Simulation summary

- CaAl2O4 (space group P21/m): r2SCAN+U ΔSCF, scaled to measurement predicted lowest Ce³⁺ 4f → 5d excitation energy 3.23 eV
- Ca-Zn-Al compound Ca₄Zn₃Al (space group Pmm2), (001) facet: r²SCAN (remark: on the second side of (001), N next to Ca, H to Ca and Zn) DFT-r2SCAN reaction barrier for NH₃ dissociation starting from the free molecule and clean surface 0.08 eV, r2SCAN NH₃* dissociation barrier 0.83 eV, r2SCAN TS energy for NH₃ dissociation relative to the gas-phase molecule and clean surface 0.083 eV, r2SCAN dissociative adsorption energy of NH₃ (adjacent fragments) -1.63 eV
- Ba2Fe6O11 (space group Pnnm): r²SCAN magnetic moment per atom 0.00 Bohr magnetons per atom
- ordered HfSe₁.₅S₁.₅ (space group Pm): r2SCAN+D4 vacuum level offset ΔE_vac between the two sides of an isolated layer 0.13 eV
- ordered ZnSe₀.₈S₀.₂ (space group R3m): HSE06 calculated minimum vertical gap between the valence and conduction bands 2.45 eV, calculated electronic band gap E_g with SOC included 2.32 eV [experiment: ZnSe0.8S0.2 (P63mc): band gap = 2.84 eV (nanostructure, UV-vis absorption edge)]
- Li2Mg3Si2 (space group R3m): r²SCAN minimum site-exchange energy of two unlike atoms -0.21 eV
- thortveitite-type Cd₂As₂O₇: r²SCAN ΔE_f -1.42 eV per atom
- YSc₃O₆ (yttrium scandium oxide) (space group Ibca): r²SCAN energy gain upon hole self-trapping 0.584 eV, ε_STH − ε_VBM 1.69 eV
- GaSn2Sb (space group I-42d): r2SCAN+rVV10 ΔE_f -0.02 eV per atom
- ordered BeGeAs₁.₅P₀.₅ (space group C2): DD-r2SCANH with spin-orbit coupling excess of the smallest direct bandgap over the fundamental bandgap at the DD-r2SCANH level 0.44 eV
- SiTeS (space group P2₁/c): an optimally tuned hybrid with spin-orbit coupling calculated band gap 3.21 eV
- Na₂Te₄O₉ (space group P-1): G₀W₀@r2SCAN calculated G₀W₀ quasiparticle band gap 4.99 eV
- Cu₉SbAs₂S₁₂ (space group I-42m): HSE06 ΔE_f -0.31 eV per atom
- CdIBr(0001) (space group R3m): r2SCAN+rVV10 surface energy γ 0.11 J/m2
- Na₃AlTe₃ (sodium aluminum telluride) (space group P2₁/c): the study of doping limits (r2SCAN, against HSE06's band edges) n-type doping limit below the CBM 0.75 eV
- KMgAs (space group P4/nmm): r²SCAN bulk modulus B 30 GPa
- MgIrO₄ (magnesium iridium oxide) (space group P2/c), neutral point defect V_O, O-rich chemical potentials: r²SCAN energy of formation 2.60 eV
- Ba₂CaO₃ (barium calcium oxide) (space group P-3m1): rev-vdW-DF2 calculated density 5.42 g/cm^3, signed distance to the hull of all other phases (positive above) 83 meV/atom
- Ba-Sn compound BaSn₃ (space group P6₃/mmc), (10-10) facet: the study of adsorption in HSE06 (starting from r2SCAN's structures) HSE06-calculated hydrogen adsorption energy ΔE_H 0.44 eV, E_ads of CO (HSE06) -0.31 eV, HSE06 adsorption energy difference E_ads(H) − E_ads(CO) 0.75 eV
- Pd₄AlSi (palladium aluminum silicide) (space group Pnma), (100) facet: r²SCAN surface energy γ 1.59 J/m2
- MgTa₂N₃ (magnesium tantalum nitride) (space group P6₃/mcm), neutral point defect V_N: r2SCAN with the RPA's correction V_N formation energy (RPA-corrected) 4.07 eV
- RbCuHfTe₃ (rubidium copper hafnium telluride) (space group Cmcm): HSE06 calculated band gap 0.32 eV
- CaMn₂F₆ (calcium manganese fluoride) (space group P4₂/mnm): r2SCAN+rVV10 V/N 13.8 Å^3/atom
- Cu₈PdAl₁₅O₃₂ (copper palladium aluminum oxide) (space group C2/m): r2SCAN+U V/N 9.5 Å^3/atom